Simulation summary

Formula, Space group, System, experiment, Method, Result
CsCl-type ruthenium monoaluminide, -, (001)-plane biaxial strain: +2.4%, -, PBE, electronic DOS in a window of about ±0.2 eV centered on the Fermi energy 0.835 states/eV per atom; average Fermi velocity 5.278 10⁵ m/s; total energy per atom referenced to zero strain 15.33 meV per atom; average of the two in-plane principal stresses (tension taken as positive) 7.286 GPa
trigonal ordered Zr0.75Ti0.25Mn2, #156, -, -, PBE, magnetic moment per atom 0.38 μB per atom
orthorhombic CuAgAs2Se2, #31, -, -, r²SCAN+D4, formation energy from the elements -0.11 eV per atom
tetragonal ordered Nb0.5Ta0.5CrN, #99, -, -, PET-OMat-S (machine-learned potential), c44 109.8 GPa; polycrystalline Poisson's ratio ν (Hill average) 0.283; isotropic aggregate V_P 7.049 km/s; S-wave velocity of the polycrystalline material 3.879 km/s; elastic Debye temperature θ_D 573.8 K
rhombohedral HfCe, #166, -, -, TPSS, formation energy from the elements 0.20 eV per atom
tetragonal Al6Cu2Ru, #139, pressure: 1.5 GPa, -, r2SCAN, electronic DOS in a window of about ±0.2 eV centered on the Fermi energy 0.405 states/eV per atom
NaLiBa2As2, P-62m, +1.5% biaxial strain in the (10-10) plane, -, PBE, lattice constant c 9.625 Å; density ρ 4.197 g/cm3; mean nearest-neighbour (NN) spacing 3.100 Å; minimum first-shell distance around Na 3.075 Å; largest Na–ligand distance in the first coordination shell 3.834 Å; strain component in the direction normal to (10-10) -1.310 %
t-hafnium(IV) oxide, -, -, "HfO2 (P21/c): shear modulus 109.2 GPa (powder, sonic resonance at room temperature); HfO2 (monoclinic, P21/c): Young's modulus 246 GPa (ceramic, 298 K)", AM05, VRH shear modulus G 70.82 GPa; isotropic Young's modulus in the Voigt–Reuss–Hill (VRH) scheme 190.6 GPa; c11 393.4 GPa; c12 241.6 GPa; c13 73.86 GPa